Calculated properties

Calculations on a sheet of C [R-3m] (3 layers) with rev-vdW-DF2 (remark: doubtful) yield an E_vac − EF of 4.5 eV. Experimentally, C (graphene, P63/mmc) has a work function of 4.34 eV (monolayer, film). Calculations on a (010)-oriented orthorhombic PdSr2O3 surface [Immm] (7.9 Å thick) with r²SCAN yield a calculated energy band gap of 0.4 eV. With r²SCAN, we obtain for the (010) surface of HfWO4 [Cmmm] (13.9 Å film) (remark: doubtful: it includes the strain energy of another functional's geometry) a surface energy γ of 1.0 J m⁻². With PBE+D3, we obtain for a (010)-oriented monoclinic Al2B3P5 surface [Cm] (6.8 Å thick) an electron affinity (EA) of 4.7 eV. Calculations on neutral chromium on the manganese site in tetragonal Cr2MnS4 [I4_1/amd] (28-atom supercell, referenced to the pure elements) with PET-OMat-S (machine-learned potential) yield a formation enthalpy of 0.5 eV. Calculations on a (110)-oriented cubic Cr3Si surface [Fm-3m] (6.0 Å thick) with GGA-PBEsol (remark: doubtful) yield an avg. NN distance rNN of 2.412 Å, a vertical distance between the film's topmost and bottommost nuclei of 4.269 Å and a smallest interatomic separation of 2.345 Å. With GGA-PBE, we obtain for monoclinic WNiO4 [P2/c] a calculated energy band gap of 0.6 eV. As measured, it has a band gap of 2.97 eV (wolframite). Calculations on HfTiSSe3 [C2/m] with r²SCAN (remark: doubtful: it includes the strain energy of another functional's geometry) yield a formation energy of -1.5 eV atom⁻¹. With HSEsol, we obtain for a sheet of Sn2S3Se [Pm] (1 layer) (remark: doubtful) an ionization potential (IP) of 6.8 eV. Calculations on Na2MgS2 [P-4m2] with GGA-PBEsol yield a cell parameter a of 4.388 Å, a length of lattice vector c of 6.378 Å, a ρ of 1.817 g cm⁻³, an avg. NN distance rNN of 2.633 Å and a mean bond length at the S site for 6-fold coordination of 2.672 Å. Calculations on rhombohedral CrCl3 with r²SCAN yield a net magnetization of 0.8 Bohr magnetons per atom. Experiment gives it a saturation moment per atom of 0.72 μB (in a saturating field, magnetometry). With HSE, we obtain for monoclinic SnSeS [P2/m] (remark: doubtful: it includes the strain energy of another functional's geometry) a formation energy referenced to the P-3m1 phases of SnS2 and SnSe2 of 6.170 meV per atom. Calculations on tetragonal ordered BeSe0.5S0.5 [P-4m2] with GW (G₀W₀@PBE) yield a calculated energy band gap of 3.6 eV. With HSE06+D3(BJ), we obtain for a (001)-oriented rocksalt LiF surface (17.6 Å thick) a calculated energy band gap of 8.5 eV. Measurements on bulk LiF (Fm-3m) find a band gap of 13.6 eV (direct). With rev-vdW-DF2, we obtain for hexagonal ZrHf5N6 [P-6m2] a DOS within ~0.4 eV of EF of 0.230 states/eV per atom. Calculations on monoclinic Sn2PbBaS4 [C2/m] with GGA-PBEsol yield a formation energy of -0.9 eV atom⁻¹.